Simulation summary

[PBE] rhombohedral Pb5SSe4 (R-3m): formation energy = -0.57 eV per atom
[SevenNet-l3i5+D3(BJ) (machine-learned potential)] orthorhombic Ta2Se5 (Pbam) (remark: doubtful: it relaxed to a cell whose proportions differ from the given one's by over 8%): formation energy = -0.38 eV per atom
[LDA] cubic V6FeNi (Pm-3): formation energy = -0.21 eV per atom
[r2SCAN+rVV10] PbTiO3 (Amm2) (remark: doubtful: it includes the strain energy of another functional's geometry): formation energy = -2.65 eV per atom [lab value: PbTiO3 (P4mm): formation enthalpy = -1194 kJ/mol (298 K, Kubaschewski's thermochemical tables)]
[LDA] trigonal VWCN (P3m1) (remark: doubtful: it includes the strain energy of another functional's geometry): formation energy = -0.93 eV per atom
[PBE] cubic NbZn2 (Fd-3m): formation energy = -0.16 eV per atom
[SevenNet-l3i5+D3(BJ) (machine-learned potential)] tetragonal ScLuIn2O6 (I-42m): formation energy = -2.17 eV per atom
[PET-OMAD-S (machine-learned potential)] tetragonal Ca6PAsCl6 (P4/mmm): formation energy = -2.06 eV per atom
[LDA] rhombohedral Cr2AlGaO6 (R3) (remark: not the ground state; doubtful: it includes the strain energy of another functional's geometry): formation energy = -2.43 eV per atom
[AM05] double perovskite La2CrFeO6 (R-3) (remark: not the ground state; doubtful: it includes the strain energy of another functional's geometry): formation energy = -2.62 eV per atom
[PBEsol] orthorhombic CsGaOS (Pmm2): formation energy = -1.17 eV per atom
[PBEsol] Ta2NbN3 (Imm2), Imm2 order with 50% unlike pairs: formation energy = -1.37 eV per atom
[SevenNet-l3i5 (machine-learned potential)] monoclinic Ga5AlN5P (Cm): formation energy = -0.44 eV per atom
[PBE] SrPbZr2O6 (P4/mmm) (remark: doubtful: it includes the strain energy of another functional's geometry): formation energy = -2.87 eV per atom
[PBE] NbFe6Pb6 (P6/mmm) (remark: doubtful: it includes the strain energy of another functional's geometry): formation energy = 0.45 eV per atom
[PET-OMAD-S (machine-learned potential)] monoclinic NbW3Te8 (Pm) (remark: doubtful: it includes the strain energy of another functional's geometry): formation energy = -0.16 eV per atom
[LDA] orthorhombic Sr2HfTiO6 (Pmm2) (remark: doubtful: it includes the strain energy of another functional's geometry): formation energy = -3.64 eV per atom
[r2SCAN] orthorhombic W2MoSi6 (C222): formation energy = -0.31 eV per atom
[PBEsol] hexagonal TaNb5C6 (P-6): formation energy = -0.13 eV per atom
[PBE] In3AlN4 (R3m): formation energy = -0.20 eV per atom
[PBE] 2H-SiC (P63mc), started as wurtzite (remark: doubtful: it includes the strain energy of another functional's geometry): formation energy = -0.27 eV per atom [lab value: SiC (3C, F-43m): formation enthalpy = -66.9 kJ/mol (300 K)]
[PET-OMAD-S (machine-learned potential)] trigonal In4Ga2AsSb5 (P3m1): formation energy = -0.09 eV per atom
[PBEsol] tetragonal In4NSb3 (P-4m2): formation energy = 0.15 eV per atom
[LDA] GeSb2S4 (R3m): formation energy = -0.30 eV per atom
[PBEsol] orthorhombic Ta3Nb3Sn2 (Pmm2): formation energy = -0.15 eV per atom
[PBEsol] monoclinic HfGe3O8 (P2): formation energy = -2.19 eV per atom
[PBE+D3(BJ)] orthorhombic antimony trisulfide (Pnma): formation energy = -0.38 eV per atom [lab value: formation enthalpy = -151.7 kJ/mol (298 K, EMF of concentration cells)]
[SevenNet-l3i5 (machine-learned potential)] alpha-silver(II) fluoride (Pbca) (remark: doubtful: it includes the strain energy of another functional's geometry): formation energy = -1.17 eV per atom [lab value: formation enthalpy = -370 kJ/mol (298 K)]
[PBE] trigonal Y3Sc2AlN6 (P3m1), ordering with P3m1 symmetry, 7% of pairs unlike: formation energy = -1.58 eV per atom
[r2SCAN] orthorhombic KTiSSe (Pmm2) (remark: doubtful: it includes the strain energy of another functional's geometry): formation energy = -1.27 eV per atom
[rev-vdW-DF2] rhombohedral ZrSnPtSe6 (R3): formation energy = -0.62 eV per atom
[LDA] Ga2SeS (Pmn21) (remark: doubtful: it includes the strain energy of another functional's geometry): formation energy = -0.57 eV per atom